Calculated properties

At the PBE+D3 level, GaAlN2 [R-3m] shows a theoretical Eg (direct) of 2.832 eV.
According to HSEsol, fluorite cadmium fluoride [Fm-3m] has a theoretical Eg (direct) of 5.597 eV. Experimentally, CdF2 (Fm-3m) has a smallest direct gap of 8.7 eV.
At the PBE level, antifluorite lithium telluride [Fm-3m] shows a theoretical Eg (direct) of 3.156 eV.
According to GLLB-SC, ZnO (zinc oxide) (+1.2% biaxial strain in the (0001) plane) has a theoretical Eg (direct) of 2.352 eV. In the lab, unstrained ZnO (wurtzite, P63mc) shows a band gap of 3.4 eV (300 K).
According to HSE06@PBE, zinc-blende magnesium sulfide has a theoretical Eg (direct) of 4.502 eV.
According to WC, cubic boron phosphide (-1% uniaxial strain along [110]) has a theoretical Eg (direct) of 3.249 eV. In experiments on BP (F-43m), the smallest direct gap is 4.25 eV (film, photo- and electroreflectance).
At the LDA (VWN) level, cubic cesium silver antimony chloride shows a theoretical Eg (direct) of 2.220 eV.
At the GW (G0W0 from PBE) level, HInO2 [Pmn21] shows a theoretical Eg (direct) of 3.559 eV. Experimentally, HInO2 (Pmn21) has an optical gap of 3.7 eV (at an unstated temperature, by diffuse reflectance, on a powder).
According to GW (G0W0 from PBE), Na3OCl [Pm-3m] (+1.5% biaxial strain in the (001) plane) has a theoretical Eg (direct) of 4.008 eV.
According to GW (G0W0 from PBE), zinc-blende cadmium sulfide (-2.4% biaxial strain in the (001) plane) has a theoretical Eg (direct) of 1.889 eV. When unstrained CdS (sphalerite, F-43m) is measured, the band gap is 2.42 eV (298 K).
At the LDA level, ZnSe (zinc selenide) (+2% uniaxial strain along [001]) shows a theoretical Eg (direct) of 1.038 eV. Measurements on unstrained ZnSe (F-43m) find a band gap of 2.82 eV.
According to PBE0, the yttrium platinum phosphide YPtP [F-43m] has a theoretical Eg (direct) of 0.858 eV.
At the r2SCAN level, the sodium mercury oxide Na2HgO2 [I4/mmm] shows a theoretical Eg (direct) of 2.151 eV.
According to LDA, ordered ZnSe0.5Te0.5 [P-4m2] (at 6 GPa) has a theoretical Eg (direct) of 1.105 eV. In the lab, ZnSe0.5Te0.5 (alloy, F-43m) at ambient pressure shows a band gap of 2.12 eV.
According to GW (G0W0 from PBE), c-boron arsenide (at 12 GPa) has a theoretical Eg (direct) of 4.218 eV. In experiments on BAs (zinc blende, F-43m) at ambient pressure, the smallest direct gap is 4.12 eV (300 K, spectroscopic ellipsometry).
At the PBE0 level, zinc-blende silicon carbide (-1.6% uniaxial strain along [110]) shows a theoretical Eg (direct) of 6.547 eV. Experimentally, unstrained SiC (cubic, F-43m) has a smallest direct gap of 6.0 eV (300 K).
According to GLLB-SC, the strontium zinc nitride Sr2ZnN2 [I4/mmm] (at 20 GPa) has a theoretical Eg (direct) of 1.937 eV.
At the r2SCAN level, TlCl (thallium chloride) [Fm-3m] (on the lattice of CsCl) shows a theoretical Eg (direct) of 3.360 eV. Measurements on unstrained TlCl (CsCl structure, Pm-3m) find a smallest direct gap of 3.41 eV (4.2 K, X6+ to X6-).
According to GW (G0W0 from LDA), cubic BaF2 [Fm-3m] (at 12 GPa) has a theoretical Eg (direct) of 10.76 eV. Experiment gives BaF2 (Fm-3m) at ambient pressure a smallest direct gap of 11.0 eV (far-UV reflectance).
At the WC level, BN [F-43m] (at 8 GPa) shows a theoretical Eg (direct) of 8.950 eV. When BN (hexagonal (layered), P63/mmc) is measured, the smallest direct gap is 6.42 eV (film, 300 K, photocurrent excitation spectroscopy).
At the PBEsol+U level, half-Heusler lithium zinc arsenide shows a theoretical Eg (direct) of 0.944 eV. In the lab, LiZnAs (F-43m) shows a band gap of 1.51 eV.
According to HSE06, AlAs (aluminum arsenide) (-2.25% biaxial strain in the (001) plane) has a theoretical Eg (direct) of 3.018 eV. In the lab, unstrained AlAs (F-43m) shows a smallest direct gap of 3.02 eV (300 K).
According to PW91, antiperovskite Ca3NSb (+1.2% uniaxial strain along [001]) has a theoretical Eg (direct) of 0.363 eV.
At the LDA level, ordered Sc0.5In0.5N [P4/mmm] (at 6 GPa) shows a theoretical Eg (direct) of 0.996 eV.
According to PBEsol, RuTe2 (ruthenium ditelluride) [Pnnm] (on the lattice of FeTe2) has a theoretical Eg (direct) of 1.053 eV.
According to HSE06, delafossite CuRhO2 [R-3m] (-0.8% biaxial strain in the (0001) plane) has a theoretical Eg (direct) of 2.961 eV.
At the PBEsol level, half-Heusler HfNiSn [F-43m] (at 12 GPa) shows a theoretical Eg (direct) of 1.040 eV.
At the GW (G0W0 from PBE) level, AlSb [F-43m] shows a theoretical Eg (direct) of 2.345 eV. As measured, AlSb (F-43m) has a smallest direct gap of 2.3 eV (zincblende, 295 K, critical point E0, electroreflectance).
According to PBE0@PBE, rock-salt barium telluride [Fm-3m] has a theoretical Eg (direct) of 3.288 eV.
According to GW (G0W0 from PBE), the yttrium gallium nitride YGaN2 [P-4m2] has a theoretical Eg (direct) of 2.610 eV.
According to HSE06@PBE, CaF2 [Fm-3m] (+2% biaxial strain in the (111) plane, other dimensions held) has a theoretical Eg (direct) of 9.521 eV. As measured, unstrained CaF2 (Fm-3m) has a smallest direct gap of 12.1 eV (far-UV reflectance).
According to HSE06@PBE, the Ca-Mg-Bi compound CaMg2Bi2 [P-3m1] has a theoretical Eg (direct) of 1.169 eV.